rigid-ion Morse (force field) gives Zn₃MgO₄ (#221) a highest zone-centre vibration of the computed cell of 669.2 cm⁻¹ and an energy of mixing from MgO and ZnO in the Fm-3m structure of 2.578 meV/atom.
PBEsol predicts that the (110) In₂Sc₂YN₅ surface (#12) (9.4 Å film) (remark: doubtful: it includes the strain energy of another functional's geometry) has a surface energy of 1.99 J/m².
RPBE gives the (112̄0) HgCdSTe surface (#156) (4.4 Å film) an electron affinity of 3.13 eV.
PBEsol gives a neutral Ge-on-Sn antisite in Sn2GeSiO8 (C2) (24-atom cell) a mean outward shift of the defect site's first shell of neighbours of -0.197 Å and a largest shift of a host atom of 0.223 Å.
PBE gives the (112̄0) CuPt-ordered AlGaAs₂ surface (8.1 Å film) a surface energy of 0.63 J/m².
PBEsol gives Sb substituting for Ge (4-fold site) in MgAu2TiGe2 (R3m) (25% Sb) (remark: doubtful) a net spin moment of the cell of 0.461 μB and a largest spin moment on one atom of 0.324 μB.
HSE06@PBE gives Hf substituting for Sn in ZnSnF6 (Pm) (1 in 4) a calculated widest gap near the Fermi level of 4.291 eV and a calculated gap between filled and empty levels of 4.291 eV.
rVV10 predicts that the (100) tetragonal hafnium(IV) oxide surface (5.4 Å film) has a calculated band gap of 2.38 eV. When bulk HfO2 (phase not stated) is measured, the band gap is 5.8 eV.
PBE predicts that an ultrathin sheet of AlInSe₂ (remark: doubtful) has an ionization potential of 6.13 eV.
revPBE gives a (100) surface slab of AlGaO₃ (about 12 Å thick (on the ordered crystal's own axes), with Sc for the outermost Al) an ionization potential of 6.38 eV.
PBE gives a neutral As antisite on the Sb site (site 3 of 4) in AlGaAsSb (#6) (32-atom cell, from the pure elements) (remark: doubtful: it includes the strain energy of another functional's geometry) a defect formation energy of -0.53 eV.
PBE gives the (110) CrMnGe₂ surface (#225) (4.1 Å film) a net moment of 1.28 μB per atom.
PBEsol gives In₂PAs (#115) a volume of 26.8 Å³ per atom.
PBE gives a neutral F vacancy (site 2 of 4) in Mg3CdF8 (Pmmm) (36-atom cell, from the pure elements) (remark: doubtful: it includes the strain energy of another functional's geometry) a defect formation energy of 6.45 eV.
PBE predicts that the (001) beta-iron monoboride surface (8.0 Å film) has a surface energy of 2.73 J/m².
PBEsol predicts that marcasite FeTe2 (Pnnm) has a density of states within about 0.4 eV of the Fermi level of 0.337 states/eV per atom.
LDA predicts that the (101) V₄TiSi₃ surface (#140) (10.6 Å film) has a work function of 4.51 eV.
PET-OMat-S (machine-learned potential) gives Nb3NiZn (I4mm) an energy of formation of -0.06 eV per atom.
PBEsol predicts that a Sb atom occupying a Mg lattice site in AlGaMgO₄ (#74) (1 in 4) (remark: doubtful: it includes the strain energy of another functional's geometry) has a substitution energy of 7.02 eV.
LDA gives a Sn atom occupying a Si lattice site in beta1-trinickel silicide (1 in 8) (remark: doubtful: it includes the strain energy of another functional's geometry) a substitution energy of 1.90 eV.
WC gives TaScGe₄ (#22) (remark: doubtful: it includes the strain energy of another functional's geometry) an energy of formation of -0.40 eV per atom.
HSE06 gives a sheet of MoSeTe (Cm) (2 layers) (remark: doubtful) an electron affinity of 3.33 eV.
PET-MAD-S 1.6 (machine-learned potential) predicts that AlB2N2P (Imm2) has a bulk modulus of 123 GPa.
PET-OMAD-S (machine-learned potential) gives W₂GeSi₃ (#38) a volume of 13.8 Å³ per atom.
r2SCAN predicts that a neutral Al antisite on the Ti site (site 3 of 3) in Al₈WTi₃ (#38) (36-atom cell, from the pure elements) has a defect formation energy of 1.60 eV.
PBE predicts that an Ag atom occupying a Mg lattice site in Ni₂MgO₄ (#88) (1 in 4) has a lattice constant a of 5.937 Å, a lattice constant c of 8.262 Å, a mean distance from the doped site to its 4 nearest neighbours of 2.144 Å and a change in volume per atom of 1.881 %.
PBEsol predicts that the (100) BCT-zinc monoxide surface (11.1 Å film) has a mean distance to the nearest neighbour of 1.905 Å, a distance between the film's outermost nuclei of 8.903 Å and a shortest distance between two atoms of 1.849 Å.
PET-OMAD-S (machine-learned potential) predicts that B3 aluminium antimonide has a volume of 29.2 Å³ per atom. As measured, it has a volume of 28.86 Å³/atom (diffraction).
PBEsol predicts that the (0001) Zn₃Li surface (#194) (4.3 Å film) has a work function of 3.79 eV.
PBEsol predicts that the (110) thortveitite-type magnesium diarsenate surface (10.2 Å film) (remark: doubtful: the cells may differ in a second way, such as a distortion that only some of them made, so their differences needn't come from the stated change) has a surface energy of 0.57 J/m².
PBE predicts that the (112̄0) Pb₄S₃Se surface (#166) (4.2 Å film) (remark: doubtful: it includes the strain energy of another functional's geometry) has a surface energy of 0.19 J/m².
PBEsol predicts that AlB2-type titanium diboride (#191) has a density of states within about 0.4 eV of the Fermi level of 0.133 states/eV per atom.